η2-AlCu (C2/m), -1.2% biaxial strain in the (100) plane / EAM (force field) / total energy per atom referenced to zero strain 2.809 meV per atom / average in-plane stress (tensile positive) -2.764 GPa
zinc tin nitride (P3m1, no. 156) / SevenNet-l3i5 (machine-learned potential) / atomic volume 14.1 Å^3/atom
diamond (carbon) / DFT (PBEsol) (remark: without LO-TO splitting) / top zone-centre optical mode 1307 cm-1 [experiment: highest zone-centre phonon = 1332 cm⁻¹ (diamond, single crystal, Raman)]
Pd6GeSi2 (P-6, no. 174), -3% biaxial strain parallel to (0001) / DFT (PBE) / total energy per atom referenced to zero strain 13.13 meV per atom / average in-plane stress (tensile positive) -4.679 GPa
hafnium titanium sulfide (Hf2TiS6), nanosheet, under an in-plane biaxial strain of -1.5% / DFT (PBEsol) / ionisation energy 5.95 eV
CaB6 (Pm-3m) / DFT (PBEsol) / incompressibility 153 GPa [experiment: bulk modulus = 170 GPa (powder, synchrotron XRD in a diamond anvil cell at room temperature)]
indium germanide (InGe) (F-43m, no. 216), P = 4 GPa / DFT (PBEsol) / a-axis lattice constant 5.957 Å / crystallographic density Dx 5.889 g/cm^3 / average nearest-neighbor distance 2.580 Å / mean In-site bond distance (CN = 4) 2.580 Å
Cu4OS (P-43m, no. 215), uniaxial [111] strain of -2% / DFT (PBE) / atomic volume 16.3 Å^3/atom
pentaniobium trisilicide (P63/mcm, no. 193), P = 8 GPa / DFT (r2SCAN) / DOS within ~0.4 eV of EF 0.621 states/eV per atom
WMoRu6 (P-6m2), -2% uniaxial strain along [0001] / PET-OMAD-S (machine-learned potential) / atomic volume 13.7 Å^3/atom
lanthanum scandium fluoride (LaSc2F9) (Cmmm, no. 65) / PET-MAD-S 1.6 (machine-learned potential) / lowest zone-center optical phonon frequency (negative if imaginary) -148.3 cm-1
strontium zirconium titanium oxide (Sr2ZrTiO6) (Fm-3m, no. 225), uniaxial [001] strain of -3% / DFT (r2SCAN) / atomic volume 12.9 Å^3/atom
indium gallium aluminum phosphide (InGaAl2P4) (R3m, no. 160) / SevenNet-l3i5 (machine-learned potential) / E_form -0.47 eV/atom
SrCaHfZrO6 (F-43m, no. 216) / DFT (r2SCAN) / computed bandgap energy 4.06 eV
indium gallium sulfide (InGaS2), nanosheet, under an in-plane biaxial strain of +2% / DFT (LDA) / effective mass of electrons 0.20 mₑ
Th (Fm-3m), started as I4/mmm / DFT (LDA) / DOS within ~0.2 eV of EF 1.249 states/eV per atom / mean magnitude of the group velocity on the Fermi surface 6.971 10⁵ m/s / G_VRH 47.37 GPa / VRH Young's modulus 113.5 GPa / stiffness matrix element C11 97.85 GPa / stiffness matrix element C12 45.18 GPa [experiment: shear modulus = 27.6 GPa, Young's modulus = 78.6 GPa (fcc), C11 = 75.3 GPa (single crystal, 298 K, adiabatic), C12 = 48.9 GPa (single crystal, 298 K, adiabatic)]